Compound	Symmetry	measured	Theory	Result
Zn2Ca	Imma, #74	a = 4.591, b = 7.337, c = 7.667 Å (on the paper's own axes)	optB88-vdW	cell parameter a 4.540 Å; b 7.299 Å; cell parameter along the c axis 7.533 Å
CuCaP2O7	P21/c, #14	volume 11.77 Å³/atom (diffraction)	DFT (PBEsol)	V/N 12 Å3/atom